DFT results

r²SCAN+rVV10 predicts that Y4In2Se7(010) surface (space group C2/m) has an ionisation energy of 4.40 eV.
r²SCANh gives Y11Ga20VO48 (space group C2) a cell volume per atom of 11.4 Å³ per atom.
SCAN gives Be4CdPo5 (space group I-4) a ρ of 7.35 g/cc.
r²SCAN+rVV10 predicts that Cs3Cu2VWTe8 (space group P-1) (spin polarization neglected) has a cell volume per atom of 35.0 Å³ per atom.
r²SCAN+rVV10 predicts that Zr2TeI2(100) surface (space group Cm) has an E_surf of 0.14 J/m².
DFT (PBEsol) gives Th2CH2 (space group P-3m1) a ΔEf of -0.56 eV/atom.
DFT (r2SCAN) predicts that Be4AlC2N (space group P3m1) has a shear modulus of 184 GPa and an E of 424 GPa.
hybrid DFT (HSE06) gives BaPbS2 (space group C2/c) a calculated band gap of 2.29 eV.
DFT (r2SCAN) gives cubic perovskite KPaO3 a ΔEf of -3.37 eV/atom.
DFT (r2SCAN) predicts that Sc4SeS4(001) surface (space group I4/m) has a molecular H2O adsorption energy (DFT, r2SCAN) of -0.83 eV.
hybrid DFT (HSE06) predicts that NaLiZnSiTe4 (space group I-4) has a magnetic moment of 0.00 Bohr magnetons per atom.
r²SCAN+U predicts that BaNi4O8 (space group R-3m) has a shear modulus of 46 GPa and an E of 119 GPa.
DFT (PBEsol) predicts that β-Mn-type Mo3Al2C has a ρ of 7.41 g/cc, an E_hull (compound itself excluded from the hull) of 53 meV atom⁻¹ and a density of states at the Fermi energy of 0.64 per eV per atom.
a learned potential, on slabs that it relaxed and DFT didn't predicts that Cu10Al6TiTe16 (space group I-43m) has a weighted surface energy ⟨γ⟩ from the Wulff construction (slabs optimised with an ML potential, not with DFT) of 0.52 J/m², an area fraction of the dominant facet family in the Wulff shape (MLIP-relaxed slabs, no DFT relaxation) of 100 %, a Wulff shape flatness (MLIP-relaxed slabs, no DFT relaxation) of 1, an equilibrium crystal shape (ECS) elongation from MLFF-relaxed slabs without DFT relaxation of 1 and an equilibrium morphology sphericity (slabs optimised by ML potential, not by DFT) of 0.90.
r²SCAN+rVV10 gives wolframite-type nickel molybdate a cell volume per atom of 10.4 Å³ per atom.
DFT (r2SCAN) gives tetragonal triiron boride(110) surface (space group I-4) an energy of oxygen adsorption with the regularized-restored SCAN (r²SCAN) functional of -0.51 eV.
DFT (r2SCAN) predicts that ZnBeSi2N4 (space group Pc) has a ΔEf of -1.14 eV/atom.
hybrid DFT (HSE06) gives ordered Ga0.5Al1.5O3 (space group Cm) a calculated minimum direct band gap of 5.88 eV. In the lab, Ga0.5Al1.5O3 (alloy, R-3c) shows a band gap of 7.88 eV (film, XPS energy-loss onset).
hybrid DFT (HSE06) gives Ba5Bi3 (space group P63/mcm) a calculated minimum direct band gap of 0.20 eV.
r²SCAN+rVV10 gives gold (Au) (space group P63/mmc) a ρ of 17.51 g/cc, an E_hull (compound itself excluded from the hull) of 108 meV atom⁻¹, a cohesive energy per atom of 3.71 eV/atom and a density of states at the Fermi energy of 0.31 per eV per atom. Experimentally, Au (Fm-3m) has a cohesive energy of 366 kJ/mol. Experimentally, Au (fc cubic, Fm-3m) has a density of 19.3 g/cm³ (293 K).
DFT (PBEsol) gives CsFeO2 (space group P213) a cell volume per atom of 18.0 Å³ per atom.
DFT (PBEsol) predicts that Zr2CN (space group R-3m) has a magnetic moment of 0.00 Bohr magnetons per atom.
DFT (r2SCAN) predicts that Sc5HfTaN8(001) surface (space group Immm) has an E_surf of 1.27 J/m².
DFT (r2SCAN) gives FeNiP6 (space group Pna21) a magnetic moment of 0.00 Bohr magnetons per atom.